DFT results

Ca₂Ru₂O₇ in Fd3̄m was studied in DFT-r2SCAN, where its volume equals 12 Å³/atom.

MgHf₂RhPt₂Sb₃ in P3m1 was studied in DFT-r2SCAN, where its crystallographic density Dx equals 10.91 g/cm3, its E_compound − E_competing phases equals 18 meV per atom and its cohesion energy equals 5.29 eV per atom.

ZrN in P3̄m1 was studied in DFT-PBEsol, where its formation energy per atom equals -1.9 eV per atom. In experiments on ZrN (B1, Fm-3m), the formation enthalpy is -1.894 eV/atom.

Be₂SiO₄ in I4̄ was studied in DFT-r2SCAN, where its formation energy per atom equals -2.9 eV per atom. In experiments on Be2SiO4 (R-3), the formation enthalpy is -2117 kJ/mol (298 K, NIST-JANAF thermochemical tables).

delafossite CuRhO₂ in R3̄m (temperature: 300, mass of: O, mass: 40.0) was studied in Boltzmann equation in r2SCAN+U, with O's mass set to 40, where its r2SCAN+U Boltzmann-transport lattice thermal conductivity κ_lat at 300 K, averaged over x, y and z, with the mass of one element artificially changed equals 46.35 W/(m·K), its lattice thermal conductivity along the most conductive direction at 300 K from the Boltzmann transport equation (r2SCAN+U, atomic mass of one element changed) equals 48.18 W/(m·K), its minimum over directions of the lattice thermal conductivity κl at 300 K from r2SCAN+U Boltzmann transport with mass substitution on one element equals 42.68 W/(m·K), its r²SCAN+U Boltzmann-transport phonon thermal conductivity anisotropy factor (maximum/minimum) at 300 K with one element's atomic mass altered equals 1.13, its r2SCAN+U BTE mean phonon thermal conductivity κph at 300 K with no isotope disorder and the mass of one element substituted equals 46.96 W/(m·K) and its average phonon linewidth-to-frequency ratio at 300 K from the r2SCAN+U Boltzmann transport equation with the mass of one element modified equals 0.78 %.

Within r2SCAN+rVV10, InAlSe₃ in Cm is found to have a crystallographic density Dx of 4.69 g/cm3, an E_compound − E_competing phases of 28 meV per atom and a cohesion energy of 3.72 eV per atom.

Within DFT-r2SCAN, MgCd2Sb2 in P42/nmc (temperature: 300) is found to have a phonon thermal conductivity along the c axis at 300 K from r2SCAN Boltzmann transport calculations of 0.61 W/(m·K).

Cs₄NaLu₃Ta₂O₁₂ in P2₁2₁2 was studied in r2SCANh, where its calculated VBM–CBM gap equals 4.6 eV.

MgBeTeS in R3m (temperature: 300) was studied in Boltzmann equation in r2SCAN+rVV10, where its lattice thermal conductivity (κxx + κyy + κzz)/3 at 300 K (r2SCAN, BTE) equals 27.06 W/(m·K), its minimum over directions of the lattice thermal conductivity (LTC) at 300 K using r²SCAN with a dispersion correction equals 17.9 W/(m·K), its ratio of maximum to minimum directional lattice thermal conductivity at 300 K from the Boltzmann transport equation with the r2SCAN functional equals 1.77, its average phonon linewidth-to-frequency ratio at 300 K from the Boltzmann transport equation with r2SCAN equals 0.60 % and its coherence fraction κC/(κP + κC) at 300 K from r2SCAN BTE calculations equals 0.24 %.

Mg₂BN₂Br in P6̄m2 was studied in DFT-HSE06, where its calculated VBM–CBM gap equals 4.0 eV.

Within DFT-r2SCAN, Hf3MoAl2 in P-3m1 is found to have a net magnetization of 0.0 μ_B/atom.

Mg₂AlB₆ in P6/mmm was studied in DFT-r2SCAN, where its formation energy per atom equals -0.2 eV per atom.

MgNiO2 in R-3m (temperature: 300, grain: 20) was studied in Boltzmann equation in the hybrid HSE06, where its mean ratio of phonon linewidth to phonon frequency at 300 K from the Boltzmann equation with HSE06 force constants equals 1.19 % and its κC/(κP + κC) at 300 K (phonon BTE, HSE06) equals 1.18 %.

Within r2SCAN+U, CsRbNi₂Cr₃O₁₂ in P2₁3 (temperature: 300) is found to have a r2SCAN+U BTE 4ph share of heat-carrying phonon scattering at T = 300 K of 22.2 % and a Λ50 (r2SCAN+U phonon BTE, 300 K) of 29.1 nm.

CuAlSi₂P₄ in I4̄ was studied in DD-r2SCANH with spin-orbit coupling, where its difference between the lowest direct and fundamental band gaps (E_dir − Eg) in DD-r2SCANH equals 0.00 eV.

Within phonons alone in r2SCAN, at 300 K, LaZn2Ga2 in I4/mmm (spin-orbit: if heavy) is found to have a resistivity due to phonon scattering at 300 K, calculated with the r2SCAN functional and any correction for spin-orbit interaction of 13.74 μΩ cm and an electron λ_mfp(300 K) of 13.1 nm.

NaAg₇Ta₈O₂₄ in Pm was studied in DFT-r2SCAN, where its formation energy per atom equals -2.3 eV per atom.

BaGeSi in I4₁md was studied in DFT-r2SCAN, where its rigidity modulus equals 21 GPa and its modulus of elasticity in tension equals 56 GPa.

Within phonons at Γ and the response to a field (r2SCAN+rVV10), Ag₃Sn₂Ge₃P₆ in I4̄3m (temperature: 900, bands: hse06, carriers: electrons, doping: 19) is found to have a static dielectric constant εs (AMSET input) of 24.5 and an effective polar optical phonon energy of 17 meV.

Within DFT-PBEsol, Ra₂Pd₂Au in Cmce is found to have a rigidity modulus of 18 GPa and a modulus of elasticity in tension of 48 GPa.

Within DFT-r2SCAN, Mg₂VCO₂ in I4/mmm is found to have a hyperbolic bandwidth of 0.46 eV, a chroma C* of 2, a color coordinate L* of 57, an a* of 0.00, a b* of 2 and a lowest plasma energy Ep over electric-field directions of 0.01 eV.

Within r2SCAN+rVV10, Ba₂SnBi₂ in Immm is found to have a volume of 38 Å³/atom.

TiNb₂Cu in P4/nmm was studied in DFT-r2SCAN, where its electronic density of states at the Fermi level N(EF) equals 1.238 per eV per atom.

Within r2SCAN, of the electrons alone, at long wavelengths, BaZn(BO3)F in P-6 is found to have a birefringence of 0.045 and a RI of 1.703.

Within HSE06+D3, SnSb₂F₁₂ in Pa3̄ is found to have a net magnetization of 0.0 μ_B/atom.

Within DFT-r2SCAN, CaLu₃CO₃ in R3m is found to have a volume of 14 Å³/atom.

KPbInMoO₆ in R3 was studied in DFT-r2SCAN, where its volume equals 13 Å³/atom.

NbS₃-I was studied in HSE06+D3, where its volume equals 18 Å³/atom.

Within DFT-r2SCAN, MgRhB in Pnma is found to have a formation energy per atom of -0.4 eV per atom.

SrCdSi in F4̄3m was studied in r2SCAN+rVV10, where its crystallographic density Dx equals 4.61 g/cm3, its E_compound − E_competing phases equals 153 meV per atom and its cohesion energy equals 2.99 eV per atom.

TlCuZrS₃ in Cmcm was studied in DFT-r2SCAN, where its formation energy per atom equals -1.2 eV per atom.

Rb₃MgTiBr₉ in P6₃ was studied in DFT-r2SCAN, where its net magnetization equals 0.0 μ_B/atom.